## AlW$_5$Ta$_6$ (Immm)
r2SCAN meta-GGA results
bulk elastic modulus: 240 GPa

## V$_2$Nb$_5$ (I4/mmm), (001)-plane biaxial strain: -2.4%
r2SCAN meta-GGA results
(001) out-of-plane strain: 2.616 %

## ordered Ga$_{0.8}$Al$_{0.2}$Sb (Cm), (11$\bar{2}$0)-plane biaxial strain: -1.6%
DFT-LDA results
E(ε) − E(0): 5.399 meV/atom
mean biaxial stress (tension positive): -1.972 GPa

## TiCo$_4$Rh$_3$ (Pmm2), lattice parameters set to Rh$_3$Co$_4$Ni values
r2SCAN meta-GGA results
remark: doubtful
net spin moment: 0.9 μB/atom

## TaPd$_3$TeSe$_7$ (Pm), -1.2% uniaxial deformation along [001]
HSE06+D3(BJ) results
N(E) within ~0.4 eV of E$_F$: 0.297 states/eV per atom
E(ε) − E(0): 0.754 meV/atom
uniaxial stress σ (positive in tension): -0.999 GPa

## Sc$_2$AsBi (P4/mmm)
DFT (PBEsol) results
ΔE$_f$: -1.0 eV/atom

## Ni$_2$TiSc (P4/mmm)
optB86b-vdW results
remark: doubtful: it includes the strain energy of another functional's geometry
ΔE$_f$: -0.5 eV/atom

## Ru$_7$Ge$_3$Si (P$\bar{6}$m2)
DFT (PBEsol) results
net spin moment: 0.1 μB/atom

## C$_4$H$_{10}$Cl$_2$N$_{10}$Zn (C2/c), (001)-plane biaxial strain: +3.6%
r²SCAN+rVV10 results
calculated direct band gap: 4.665 eV

## WMg$_3$O$_6$ (R3)
MS2 results
mean atomic volume: 10 Å³/atom

## Al$_4$SiO$_8$ (C2/m), (001)-plane biaxial strain: -3.6%
HSE06 hybrid DFT results
a: 11.35 Å
unit-cell parameter b: 2.748 Å
c-axis length: 9.107 Å
ρ$_{calc}$: 3.736 g cm⁻³
mean nearest-neighbor separation: 1.754 Å
shortest Si nearest-neighbour distance: 1.737 Å
measured: unstrained Al4SiO8 (2:1 mullite, Pbam): density = 3.125 g/cm³ (298 K, X-ray diffraction)

## Nb$_2$LiNaS$_4$ (P$\bar{3}$m1)
TM results
hole eff. mass (directional harmonic avg.): 0.625 m_e

## antifluorite Li$_2$Te
DFT (PBEsol) results
G$_H$: 18.84 GPa
Hill-averaged Young's modulus: 45.94 GPa
second-order elastic constant C$_{11}$: 48.14 GPa
second-order elastic constant C$_{12}$: 16.81 GPa
second-order elastic constant C$_{44}$: 21.32 GPa

## Ru$_2$CaBGe$_2$ (P4/mmm)
PET-OMAD-S (machine-learned potential) results
remark: without LO-TO splitting
highest phonon wavenumber at q = 0 (without LO–TO splitting): 593 1/cm

## Zn$_2$AuCaGe (I4mm)
HSE06 hybrid DFT results
wavenumber of the lowest-lying optical phonon at the Brillouin zone centre (negative if imaginary): 72.41 1/cm

## RuIrScB$_2$ (I$\bar{4}$m2)
r2SCAN meta-GGA results
second-order elastic constant C$_{33}$: 211.6 GPa
second-order elastic constant C$_{44}$: 84.39 GPa
ν (Hill average): 0.282
longitudinal wave velocity of the polycrystalline aggregate: 5.619 km/s
isotropic aggregate V$_S$: 3.097 km/s
Debye temperature derived from elastic moduli: 446.3 K

## La3PtPd8 (R-3m)
r2SCAN meta-GGA results
ρ$_{calc}$: 10.54 g cm⁻³
mean nearest-neighbor separation: 2.808 Å
a: 5.416 Å
c-axis length: 27.23 Å
mean radius of the first coordination shell around the lanthanum site: 3.348 Å

## Mo$_2$Hf$_3$C$_3$N$_2$ (I4/mmm)
r2SCAN meta-GGA results
mean atomic volume: 11 Å³/atom

## TaC (P6$_3$/mmc)
PET-OMAD-S (machine-learned potential) results
G$_H$: 83.00 GPa
Hill-averaged Young's modulus: 224.5 GPa
second-order elastic constant C$_{11}$: 336.4 GPa
second-order elastic constant C$_{12}$: 289.4 GPa
second-order elastic constant C$_{13}$: 85.94 GPa
second-order elastic constant C$_{33}$: 708.5 GPa
measured: TaC (B1, Fm-3m): shear modulus = 220 GPa (300 K); TaC (Fm-3m): Young's modulus = 537 GPa (room-temperature experiment of Brown et al. 1966)

## Ru$_2$TbGeC (Cmcm)
PET-OMat-S (machine-learned potential) results
ΔE$_f$: -0.5 eV/atom

## YLaO$_3$ (Imma), +2% biaxial strain in (100), no Poisson relaxation
PET-OMat-S (machine-learned potential) results
E(ε) − E(0): 12.04 meV/atom
mean biaxial stress (tension positive): 5.872 GPa

## CCl$_2$F$_3$I (Cmce), +2.4% axial strain along [001] at fixed cross-section
rev-vdW-DF2 results
calculated energy gap: 2.0 eV

## Lu$_4$Si$_3$GeO$_{14}$ (R$\bar{3}$m)
MS-B86bl results
electron effective mass: 0.49 m_e

## Ni$_2$SrBa$_3$Sb$_2$O$_{12}$ (P$\bar{4}$m2), lattice parameters set to Ba$_3$SrNi$_2$Bi$_2$O$_{12}$ values
PBEsol+DMFT results
max. long-lived d moment (PM state): 0.860 μ_B
largest instantaneous d-shell magnetic moment: 1.476 μ_B
quasiparticle mass enhancement factor m*/m$_b$: 2.903

## Fe$_2$RuSr$_3$O$_9$ (P4/mmm)
HSE06 hybrid DFT results
net spin moment: 0.8 μB/atom

## NiGeOS (P4/nmm)
r²SCAN+rVV10 results
spectral reflectance at 589 nm: 36.48 %
index of refraction at 589 nm: 2.248
589 nm extinction coefficient: 1.899
index of refraction at 193 nm: 1.858
193 nm extinction coefficient: 0.988

## MnSnS$_3$ (P2$_1$/m)
DFT (PBEsol) results
ΔE$_f$: -0.5 eV/atom

## AgCs$_5$O$_2$Te (P4/mmm)
DFT (PBEsol) results
electron effective mass: 0.48 m_e

## CuMnSi$_2$ (P2$_1$)
r2SCAN meta-GGA results
ΔE$_f$: -0.1 eV/atom

## Sc4CPb2 (I4/mmm)
r2SCAN meta-GGA results
ρ$_{calc}$: 6.660 g cm⁻³
mean nearest-neighbor separation: 2.489 Å
a: 4.478 Å
c-axis length: 15.07 Å
Pb-site bond length averaged over the 9 nearest neighbours: 3.137 Å

## CuCoIrTi (Pmmm)
DFT (PBEsol) results
ΔE$_f$: -0.4 eV/atom

## HfNi6Ge6 (P6/mmm)
PET-OMat-S (machine-learned potential) results
bulk elastic modulus: 145 GPa